Compound  Symmetry  System  Theory  Result  measured
ordered CdS<sub>0.5</sub>Se<sub>0.5</sub>  P3m1, no. 156  -3.6% biaxial strain in the (0001) plane  Stillinger-Weber (force field)  energy relative to the unstrained cell 28.09 meV/atom; mean in-plane stress, positive in tension -4.952 GPa  -
NaLaHf2O6  Imm2  -  DFT (PBEsol)  mean electron mass 1.03 m_e  -
kyawthuite (bismuth antimonate)  C2/c, no. 15  +1% biaxial strain in the (001) plane  DFT (PBEsol)  volume 13.2 Å³/atom  unstrained BiSbO4 (C2/c): volume = 12.86 Å³/atom (293 K, diffraction)
NiTi martensite  -  -4.5% biaxial strain in the (010) plane  DFT (PBE)  lowest optical phonon at the zone centre (negative if imaginary) 153.7 cm⁻¹  -